Mo4S3SeTe4 in P3m1 / vdW-DF2 / average volume per atom: 24.9 Å^3/atom
Sc2PdGa2 intermetallic in Amm2, no. 38 / DFT (PBEsol) / ΔEf: -0.74 eV atom⁻¹
ordered Pb2Cu2Te0.5S0.5Se2 in P-1, no. 2, under biaxial strain of +1.2% in the (100) plane / MACE-MPA-0 (machine-learned potential) / average volume per atom: 24.6 Å^3/atom
TiVSn2S8 in P2/m / r2SCAN+D3(BJ) / electronic density of states near the Fermi level (within about 0.4 eV): 0.271 states/eV per atom / spin polarization ratio near the Fermi energy: 58.81 % / maximum site-projected spin moment: 1.130 μ_B
MgPtGa intermetallic in I4mm, no. 107 / MS0 / average volume per atom: 15.5 Å^3/atom
Ti4CrNbSi2C8 in Pm, no. 6 / DFT (PBEsol) / ΔEf: 0.02 eV atom⁻¹
SbF3 in Ama2 / r2SCAN+D3(BJ) (remark: doubtful: two programs disagree under rev-vdW-DF2) / average volume per atom: 15.3 Å^3/atom [experimental value: volume = 16.76 Å³/atom (diffraction)]
copper(I) tetracyanoborate (CuBC4N4) in P-43m, no. 215, under biaxial strain of -2% in the (110) plane / B3LYP (remark: doubtful: the step to a band edge, which was taken from another method's bands, may not hold here) / computed VBM–CBM gap: 5.13 eV
BaSr2Bi2O6 in I4/mmm / CAM-B3LYP+SOC / computed Eg^dir: 3.596 eV
TiPdAu intermetallic in I4mm, no. 107 / DFT (LDA) / average volume per atom: 15.2 Å^3/atom
GeTiS2Te2 in P-3m1 / hybrid DFT (HSE06) / electronic density of states near the Fermi level (within about 0.2 eV): 0.220 states/eV per atom
titanium gallium nitride (Ti5Ga2N3) in R-3m, no. 166, under 6 GPa / WC / electronic density of states near the Fermi level (within about 0.2 eV): 0.501 states/eV per atom
AlIn2P2As in I4/mmm, no. 139 / PET-OMAD-S (machine-learned potential) / min. optical phonon freq. at Γ (imag. as negative): 40.60 cm-1
Zn2GaMg intermetallic in Pmma, no. 51 / MACE-MPA-0 (machine-learned potential) (remark: without LO-TO splitting) / top zone-centre optical mode: 227 cm-1
Al2PSb in Fdd2, I-4 order / SevenNet-0 (machine-learned potential) / total-energy difference E − E(ordered I-42d): 0.000 meV per atom
ordered PbMg0.5Zn0.5S2 in Pmmm, no. 47 / hybrid DFT (HSE06) (remark: doubtful: it includes the strain energy of another functional's geometry) / ΔEf: -0.61 eV atom⁻¹
Sc2RuAu intermetallic in P42/mmc, no. 131 / DFT (PBEsol) / ΔEf: -0.71 eV atom⁻¹
ruthenium zirconium vanadium nitride (RuZrVN2) in R3m, no. 160 / PET-OMat-S (machine-learned potential) / Voigt–Reuss–Hill shear modulus: 37.52 GPa / Young's modulus (Voigt–Reuss–Hill average): 106.0 GPa / c11: 289.3 GPa / c12: 165.9 GPa / c13: 136.5 GPa / c33: 362.6 GPa
IrCoZn6 in Pmm2 / HISS / average volume per atom: 13.2 Å^3/atom
Ba3Bi2N7 in I4/mmm, on the lattice of Ba3Bi2O7 / mBEEF / electronic density of states near the Fermi level (within about 0.4 eV): 1.065 states/eV per atom
RhSn intermetallic in C2/m, no. 12 / DFT (r2SCAN) / reflectivity at 589 nm: 53.77 % / refractive index at 589 nm: 3.344 / extinction coefficient k at 589 nm: 3.172 / refractive index at 193 nm: 1.705 / extinction coefficient k at 193 nm: 2.493
Cs2AsGeH in P21/m, no. 11 / r2SCAN+rVV10 (remark: doubtful) / hole effective mass (harmonic mean over directions): 0.543 m_e
MnAu2Ag6 intermetallic in P-1, no. 2 / WC / electronic density of states near the Fermi level (within about 0.2 eV): 0.351 states/eV per atom / spin polarization ratio near the Fermi energy: -19.94 % / maximum site-projected spin moment: 4.023 μ_B
Mo8Ir in I4/mmm / DFT (r2SCAN) / mass per unit volume: 11.35 g/cm3 / mean NN distance: 2.699 Å / unit cell dimension a: 9.398 Å / lattice parameter c: 3.181 Å / average distance from the Mo site to its 8 nearest neighbors: 2.724 Å
C5H3I2N in Fmm2, -0.75% uniaxial strain along [100] / DD-RSH-CAM / computed VBM–CBM gap: 5.39 eV
Heusler Co2MnGa in Fm-3m, +2.4% biaxial strain in the (001) plane / WC / net magnetization: 1.02 μB/atom [experimental value: unstrained Co2MnGa (L21, Fm-3m): saturation moment per atom = 1.01 μB (spontaneous magnetisation at 4.2 or 5 K)]
Pd8Ag3 intermetallic in C2/m, no. 12 / DFT (r2SCAN) / electronic density of states near the Fermi level (within about 0.4 eV): 1.189 states/eV per atom
FeIr3 intermetallic in Pm-3m, no. 221, +2.25% strain along [110], no Poisson relaxation / PET-OMat-S (machine-learned potential) / E_strained − E_unstrained: 9.722 meV per atom / σ_uniaxial (tensile > 0): 9.815 GPa
titanium tungsten aluminum carbide (Ti3W3Al2C4) in P3m1, no. 156 / DFT (r2SCAN) / average volume per atom: 12.2 Å^3/atom
Ti2WS2Se4 in P3m1, no. 156, under biaxial strain of -3% in the (0001) plane / GFN1-xTB (tight binding) (remark: doubtful: it relaxed to a cell whose proportions differ from the given one's by over 8%) / average volume per atom: 17.7 Å^3/atom
RuBaPF in P4/nmm, no. 129, +2% strain along [100], no Poisson relaxation / DFT (PBEsol) / electronic density of states near the Fermi level (within about 0.2 eV): 0.319 states/eV per atom / E_strained − E_unstrained: 3.570 meV per atom / σ_uniaxial (tensile > 0): 3.088 GPa
hafnium trisulphide (HfS3) in P21/m, no. 11, [100] axis strained uniaxially by +3% / GLLB-SC / hole effective mass (harmonic mean over directions): 0.862 m_e